Calculated properties

Mn3Sn in Pmmn by r²SCAN+rVV10 => largest atomic moment 3.96 μB, magnetisation 0.56 T, size of the spin polarisation at Fermi level 66 %, lead of parallel spins over the best other order -36.2 meV per magnetic atom [measured: Mn3Sn (hexagonal, AB-stacked breathing kagome, P63/mmc): ordered moment 3 μB (for Mn, neutron diffraction)]